DFT results

According to B3LYP, ordered Hg$_{0.5}$Zn$_{0.5}$S in R3m, rhombohedral has a calculated band gap of 1.86 eV.
According to SevenNet-l3i5 (machine-learned potential), MgCdZn$_2$Se$_4$ (magnesium cadmium zinc selenide) in Amm2, orthorhombic has a bulk modulus of 45 GPa.
At the PBE0@PBE level, LiAgIn$_2$S$_4$ (lithium silver indium sulfide) in I-4, tetragonal (in the LiAgIn$_2$Se$_4$ lattice) shows a calculated band gap of 2.73 eV.
At the PBE+D3(BJ) level, δ1-molybdenum mononitride shows a density of states within about 0.2 eV of the Fermi level of 0.545 states/eV per atom, a mean Fermi velocity of 6.258 10⁵ m/s and an energy relative to the NiAs type structure of 92.32 meV/atom.
In experiments on unstrained MnS (Fm-3m), the density is 4.04 g/cm³ (293 K). At the DFT-PBE level, α-MnS in Fm-3m (+2.4% biaxial strain in the (001) plane) (remark: not the ground state) shows a density of 4.197 g/cm³, a mean distance to the nearest neighbour of 2.521 Å, a shortest distance from Mn to its first shell of neighbours of 2.521 Å, a longest distance from Mn to its first shell of neighbours of 2.613 Å and a strain normal to the (001) plane of -1.161 %.
According to PBE+D3(BJ), a 2D slab of InSb$_3$Se$_6$ (remark: doubtful) has an electron affinity of 4.63 eV.
According to DFT-r2SCAN, dimolybdenum nitride (Mo$_2$N) in I4$_1$/amd, tetragonal has a density of states within about 0.2 eV of the Fermi level of 0.658 states/eV per atom.
At the RPBE level, HgMnS$_2$ (mercury manganese sulfide) in Cm, monoclinic ((001) plane strained biaxially by -2.4%) shows a largest spin moment on one atom of 4.406 μB.
At the HSE06@PBE level, a 2D slab of gallium monosulfide (GaS) (uniaxial ε = -1.6% along the shortest lattice translation) shows a calculated band gap of 3.50 eV.
According to DFT (LDA), tetragonal caesium superoxide ((001) plane strained biaxially by -3.6%) has a lowest optical phonon at the zone centre (negative if imaginary) of 177.2 cm⁻¹.
According to PET-OMat-S (machine-learned potential), HInO$_2$ in Pmn2$_1$, orthorhombic (uniaxial strain ∥ [001]: +1.5%) has an energy relative to the unstrained cell of 1.060 meV/atom and a uniaxial stress, positive in tension of 2.222 GPa.
In the lab, ZnSe (F-43m) shows a volume of 22.55 Å³/atom (diffraction). According to PBE+D3(BJ), zinc monoselenide (ZnSe) in P4/nmm, tetragonal has a volume of 21.5 Å³/atom.